Computed values

[SevenNet-l3i5 (machine-learned potential)] strontium manganese phosphide (SrMnP) [P4/nmm], at 4.5 GPa (remark: doubtful: it relaxed to a cell whose proportions differ from the given one's by over 8%): elastic constant C44 = 14.38 GPa, ν_VRH = 0.315, longitudinal sound speed in the polycrystalline material = 4.875 km/s, transverse wave speed cT in a polycrystalline solid = 2.536 km/s, Debye temperature from elastic constants = 313.4 K
[vdW-DF-cx] Mg-Ru-Ag-In compound MgRuAgIn [P-42m]: electronic DOS in a window of about ±0.4 eV centered on the Fermi energy = 0.441 states/eV per atom
[PET-OMat-S (machine-learned potential)] yttrium manganese oxide (YMn2O6) [P-31m]: minimum optical phonon frequency ω_min at the Γ point (imaginary modes negative) = 141.4 cm⁻¹
[r2SCAN meta-GGA] Zr-Cd-Ga compound Zr2Cd3Ga [Fmmm]: electronic DOS in a window of about ±0.4 eV centered on the Fermi energy = 0.543 states/eV per atom
[rev-vdW-DF2] hafnium zirconium titanium selenide (HfZrTiSe6) [Cm]: mean atomic volume = 24 Å³/atom
[MS-PBEl] Cr3Si-type V3Pt, -2% biaxial strain in the (001) plane: computed band gap = 0.0 eV; vs experimental value: unstrained V3Pt (Pm-3n): band gap = 0 eV (a metal, no gap)
[LAK] IrTl2AsO8 [Cmmm]: magnetic moment = 0.2 μB/atom
[DFT (PBEsol)] Ir5CoAl4 [P4/mmm]: mean atomic volume = 13 Å³/atom